Computed values

With r2SCAN+rVV10, we obtain for I41md NbAs(001) on R-3c Ba3W2O9(11-20) a shortest nearest-neighbor distance across the interface of 3.05 angstrom and a dipole-induced potential shift at the interface of 0.51 eV.

With r2SCAN with spin–orbit coupling, we obtain for Nb5W4Mn in P4/mmm an orbital contribution to the Mn magnetic moment with spins oriented along the a axis of 0.020 Bohr magnetons.

Calculations on Nb2Co2Pt in P4/mbm with r2SCAN with spin–orbit coupling yield an orbital magnetic moment of cobalt with spins along c of 0.021 Bohr magnetons and an orbital contribution to the Co magnetic moment with spins oriented along the a axis of 0.028 Bohr magnetons.

With r2SCAN, we obtain for Ca8RhPt2 in Cm an EFG tensor eigenvalue Vzz for Pt of -15.0 ×10²¹ V/m² and a η of the EFG at Pt of 0.27.

Experimentally, La3Cu3Sb4 (I-43d) has a thermal conductivity of 2.5 W/(m K) (300 K, less the electrons' part). With r2SCAN, we obtain for La3Cu3Sb4 in I-43d (evaluated at temperature T = 300 K) a lattice thermal conductivity of 2.7 W/(m K).

With r2SCAN, we obtain for Y2RhIr3 in R-3m a magnitude of e²qQ/h at the Ir site of 407 MHz and a highest-frequency Ir NQR line of 204 MHz.

Calculations on Cr3CoNi12 in P4/mmm with r2SCAN with spin–orbit coupling yield a magnetocrystalline anisotropy energy per unit volume of 0.13 MJ/m³ and a magnetic anisotropy ΔE of 0.016 meV per magnetic atom.

Calculations on the Bi2O2Se(101)/Na2Se(110) heterojunction with r2SCAN+rVV10 with HSE06 band edges yield a CBO (film − the substrate) of -2.32 eV.

With r2SCAN, we obtain for YAu2Ga in R-3m an EFG tensor eigenvalue Vzz for Au of 12.5 ×10²¹ V/m², a η of the EFG at Au of 0.00, a magnitude of e²qQ/h at the Au site of 165 MHz and a highest-frequency Au NQR line of 82.7 MHz.

Calculations on RbBaPO4 (rubidium barium phosphate) in Pnma (evaluated at temperature T = 300 K) with r2SCAN yield a wavenumber below which vibrational modes carry 90% of the heat current of 181 cm^-1.

Calculations on the InxAl1−xP (x = 0.5)–GaAs0.8125P0.125Sb0.0625 heterointerface, pseudomorphic on GaAs(110) with HSE06 with spin–orbit coupling (remark: the electron barrier from the first layer into the second and hole barrier from the first layer into the second missed their lab checks) yield a CBO (second layer − the first layer) of -0.172 eV.

With r2SCAN, we obtain for CaPd2PtB in P4mm an EFG tensor eigenvalue Vzz for Pt of -22.5 ×10²¹ V/m² and a η of the EFG at Pt of 0.00.

With r2SCAN, we obtain for the 197Au nuclear gamma resonance (NGR) spectrum of YbAu3Al7 in R-3c a quadrupole splitting ΔEQ of Au of -0.97 mm/s and an EFG tensor eigenvalue Vzz for Au of -9.03 ×10²¹ V/m².

With r2SCAN, we obtain for the 197Au Mössbauer spectrum of Ba4Au3Si20 in Pm-3n a quadrupole splitting ΔEQ of Au of -0.18 mm/s, an EFG tensor eigenvalue Vzz for Au of -1.71 ×10²¹ V/m² and a η of the EFG at Au of 0.00.

Calculations on Rb2OsCl4F2 in I4/mmm with r2SCAN+rVV10 yield an EFG tensor eigenvalue Vzz for Os of 23.2 ×10²¹ V/m² and a η of the EFG at Os of 0.00.

With HSE06 with spin–orbit coupling, we obtain for SrAl2Sb2 in R-3m an intrinsic Seebeck coefficient at 600 K of -12 μV K⁻¹.